Ge2SiSn in P-4m2 (P = 1 GPa) was studied in GFN1-xTB (tight binding), where its mean atomic volume equals 24.9 A^3/atom.
AgCuIn2S2Se2 in P1 was studied in PBEsol, where its mean atomic volume equals 23.9 A^3/atom.
Within rev-vdW-DF2, lead cadmium sulfide (PbCdS2) in Amm2 is found to have a mean atomic volume of 23.8 A^3/atom.
the Zr-Cd-Ag compound Zr4CdAg in P4/mmm was studied in PBEsol, where its mean atomic volume equals 20.9 A^3/atom.
Within r2SCAN, the Ti-Ir-Pt compound Ti3Ir2Pt in P4/mmm is found to have a mean atomic volume of 15.1 A^3/atom.
Within HSE06, sodium calcium phosphide (NaCaP) in P4/nmm is found to have a mean atomic volume of 28.4 A^3/atom.
Within LDA, Ba2SnPbO6 in C2/m is found to have a mean atomic volume of 14.7 A^3/atom.
Measurements on unstrained Ag2O3 (Fdd2) find a volume of 12.36 Å³/atom (diffraction). Within vdW-DF2, Ag2O3 in Fdd2 (+3% uniaxial strain along [001]) is found to have a mean atomic volume of 14.2 A^3/atom.
BiCuOTe in P4/nmm (-1.5% strain applied along the [100] axis) was studied in PET-MAD-S 1.6 (machine-learned potential), where its mean atomic volume equals 19.5 A^3/atom.
Au5PSi in P4/mmm was studied in BLYP, where its mean atomic volume equals 19.9 A^3/atom.
Within r2SCAN, Ge5SiSn4 in R3m (P = 1 GPa) is found to have a mean atomic volume of 26.8 A^3/atom.
Within PET-OMAD-S (machine-learned potential), the La-Cu-Au compound LaCu2Au in P4/mmm (remark: doubtful: it relaxed to a cell whose proportions differ from the given one's by over 8%) is found to have a mean atomic volume of 19.1 A^3/atom.
Experimentally, Cu2HgI4 (I-42m) has a volume of 32.45 Å³/atom (diffraction). Within HSE06, beta-Cu2HgI4 in I-42m is found to have a mean atomic volume of 34.4 A^3/atom.
Within GAM, Ge3Se6Sn2 in C2 is found to have a mean atomic volume of 30.9 A^3/atom.
Experimentally, TeO2 (P41212) has a volume of 14.66 Å³/atom (diffraction). TeO2 in P42/mbc was studied in r²SCAN+D3(BJ), where its mean atomic volume equals 16.2 A^3/atom.
Within r2SCAN, potassium rubidium scandium telluride (KRb2Sc3Te6) in Cm is found to have a mean atomic volume of 33.9 A^3/atom.